{"formula": "Pb8Zr7MoO24", "sg": "Pm-3m, no. 221", "xc": "r2SCANh", "largest local moment [μ_B]": 1.05, "volume magnetization μ_0M [T]": 0.00}
{"formula": "α-MnAs", "xc": "r2SCAN", "largest local moment [μ_B]": 3.72, "volume magnetization μ_0M [T]": 1.23, "magnitude of the spin polarization at the Fermi level [%]": 7, "energetic preference for ferromagnetism over the lowest-lying alternative ordering [meV per magnetic atom]": 71, "measured": "ordered moment = 3.3 μB (for Mn, at 4 K, by neutron diffraction), saturation magnetisation = 0.842 T (hexagonal)"}
{"formula": "Ba3Mg8V(PO4)8", "sg": "P-3, no. 147", "xc": "r2SCAN0", "remark": "the magnetic order is undecided", "largest local moment [μ_B]": 2.41, "volume magnetization μ_0M [T]": 0.05}
{"formula": "La4Ni3FeO12", "sg": "P-1", "xc": "r2SCAN", "remark": "the magnetic order is undecided", "largest local moment [μ_B]": 3.41, "volume magnetization μ_0M [T]": 0.41, "magnitude of the spin polarization at the Fermi level [%]": 100, "energetic preference for ferromagnetism over the lowest-lying alternative ordering [meV per magnetic atom]": 2}
{"formula": "Sm2Mn12P7", "sg": "P-6", "xc": "r2SCAN", "remark": "4f moments left out", "largest local moment [μ_B]": 3.78, "volume magnetization μ_0M [T]": 0.00, "magnitude of the spin polarization at the Fermi level [%]": 0.00, "energetic preference for ferromagnetism over the lowest-lying alternative ordering [meV per magnetic atom]": -104}
{"formula": "NaBa3O", "sg": "Amm2, no. 38", "xc": "r2SCAN", "remark": "the magnetic order is undecided", "largest local moment [μ_B]": 0.05, "volume magnetization μ_0M [T]": 0.03, "magnitude of the spin polarization at the Fermi level [%]": 10}
{"formula": "Lu15Cu16WO48", "sg": "Cm", "xc": "r2SCAN+U", "remark": "the magnetic order is undecided", "largest local moment [μ_B]": 0.50, "volume magnetization μ_0M [T]": 0.04, "energetic preference for ferromagnetism over the lowest-lying alternative ordering [meV per magnetic atom]": 0.0}
{"formula": "VSe5", "sg": "P-1, no. 2", "xc": "r2SCAN+rVV10", "largest local moment [μ_B]": 1.47, "volume magnetization μ_0M [T]": 0.00, "magnitude of the spin polarization at the Fermi level [%]": 0.00, "energetic preference for ferromagnetism over the lowest-lying alternative ordering [meV per magnetic atom]": -8}
{"formula": "Hf7WO16", "sg": "P1", "xc": "r2SCAN", "largest local moment [μ_B]": 0.92, "volume magnetization μ_0M [T]": 0.00, "energetic preference for ferromagnetism over the lowest-lying alternative ordering [meV per magnetic atom]": -1}
{"formula": "Fe2Co5", "sg": "C2/m, no. 12", "xc": "r2SCAN", "largest local moment [μ_B]": 3.00, "volume magnetization μ_0M [T]": 2.27, "magnitude of the spin polarization at the Fermi level [%]": 62, "energetic preference for ferromagnetism over the lowest-lying alternative ordering [meV per magnetic atom]": 165}
{"formula": "TiCo6P4", "sg": "P-6m2", "xc": "r2SCAN", "largest local moment [μ_B]": 0.72, "volume magnetization μ_0M [T]": 0.38, "magnitude of the spin polarization at the Fermi level [%]": 62, "energetic preference for ferromagnetism over the lowest-lying alternative ordering [meV per magnetic atom]": 14}
{"formula": "Bi2NiMnO6", "sg": "P21/c, no. 14", "xc": "r2SCAN+U", "largest local moment [μ_B]": 2.73, "volume magnetization μ_0M [T]": 0.50, "energetic preference for ferromagnetism over the lowest-lying alternative ordering [meV per magnetic atom]": 18, "measured": "Bi2NiMnO6 (monoclinic rock-salt ordered double perovskite, C2): saturation moment per atom = 0.41 μB (ceramic, 5 K, SQUID magnetometry)"}